| Compound | Space group | System | Functional | Remark | Result | measured |
|---|---|---|---|---|---|---|
| rhombohedral BiFeO3 | R3c | +2% biaxial strain parallel to (11-20), zero out-of-plane strain | DFT-PBEsol | - | orientationally averaged effective hole mass (harmonic average) 3.041 m0; highest spin magnetic moment among all atomic sites 3.566 μB; strain energy 6.819 meV atom⁻¹; average of the two in-plane principal stresses (tension taken as positive) 4.255 GPa | unstrained BiFeO3 (R3c): ordered moment = 3.75 μB (for Fe) |
| ordered Mg0.4Cd0.4Hg0.2Te | Cm | +1% isotropic strain within the (001) plane | DFT-r2SCAN | - | orientationally averaged effective hole mass (harmonic average) 0.296 m0; strain energy 0.992 meV atom⁻¹; average of the two in-plane principal stresses (tension taken as positive) 0.489 GPa | - |
| potassium copper gold chloride K2CuAuCl6 | I4/mmm | - | DFT-r2SCAN | doubtful: the gap is so narrow that the bands may be inverted | orientationally averaged effective hole mass (harmonic average) 0.292 m0 | - |
| GdAgOSe | P4/nmm | - | DFT-PBEsol | - | orientationally averaged effective hole mass (harmonic average) 0.381 m0; highest spin magnetic moment among all atomic sites 6.844 μB | - |
| lanthanum tin tantalum oxide LaSn2TaO6 | Fm-3m | - | DFT-r2SCAN | - | orientationally averaged effective hole mass (harmonic average) 0.472 m0; optical transition energy (median) 4.805 eV | - |
| tungsten sulfide WS2 | P-6m2 | at 1.5 GPa | rVV10 | - | orientationally averaged effective hole mass (harmonic average) 0.842 m0 | WS2 (single-layer 2H, P63/mmc): hole mass = 0.45 m_e (monolayer, doped, 85 K, ARPES) |
| F3 H1 Li4 | Pm-3m | +1.5% strain along the [111] axis, no transverse cell relaxation | DFT-HSE06 | doubtful: the differences between the cells may be largely numerical noise or rounding | orientationally averaged effective hole mass (harmonic average) 2.046 m0 | - |
| mercury nitride HgN6 | P21/c | - | rev-vdW-DF2 | - | orientationally averaged effective hole mass (harmonic average) 2.401 m0 | - |
| barium bismuth tantalum oxide Ba2BiTaO6 | Amm2 | - | DFT-PBEsol | doubtful | orientationally averaged effective hole mass (harmonic average) 0.384 m0 | - |
| zincblende BeS | - | -1% isotropic strain within the (001) plane | TPSS | - | orientationally averaged effective hole mass (harmonic average) 0.493 m0 | - |
| Al10 As1 In2 P7 Sb4 | Cm | - | DFT-r2SCAN | - | orientationally averaged effective hole mass (harmonic average) 0.324 m0 | - |
| Hf1 Pt1 S3 Te1 | P3m1 | - | BEEF-vdW | - | orientationally averaged effective hole mass (harmonic average) 4.458 m0 | - |